crystal  space group  system  theory  result  experimental value
MnP-type IrSi  Pnma  (010) surface  r2SCAN+rVV10  vacuum work function 5.0 eV  IrSi (Pnma): work function 5.08 eV (photoemission in UHV)
(0 1 2) O3ScTi surface  Pnma  -  r2SCAN  γ_surf 1.4 J m⁻²  -
(0 0 1) AuCu2PS4 surface  I-42m  -  r2SCAN+rVV10  γ_surf 0.5 J m⁻²  -
BC6NSi8  P2_1/m  -  r2SCAN  E_f -0.3 eV/atom  -
O5Sb2Si  Cmc2_1  -  r2SCAN  crystal density 5.35 g/cm3; decomposition energy (negative if stable) 60 meV/atom; atomisation energy per atom 4.95 eV/atom  -
Bi3LuO6  Cm  nonmagnetic calculation  r2SCAN+U  E_f -2.0 eV/atom  -
YTiNbO6  P21/c  -  r2SCAN  E_f -3.4 eV/atom  -
NaSn2I3Br2  Cmcm  (001) surface  r2SCAN  γ_surf 0.1 J m⁻²  -
YThO3I  P-3m1  -  r2SCAN+rVV10  self-trapped hole (STH) binding energy 0.18 eV; depth of the in-gap state of the self-trapped hole 1.02 eV  -
W2Co3Si  P63/mmc  (21-30) surface, no spin  PBEsol  vacuum work function 4.7 eV  -
O16Ru7Ti  Immm  -  r2SCAN  largest atomic magnetic moment 0.91 μB; saturation magnetisation μ_0M_s 0.09 T; modulus of the electron spin polarization P(EF) 2 %  -
Ba4Ca8H21F3  P321  -  r2SCAN  bulk modulus B 43 GPa  -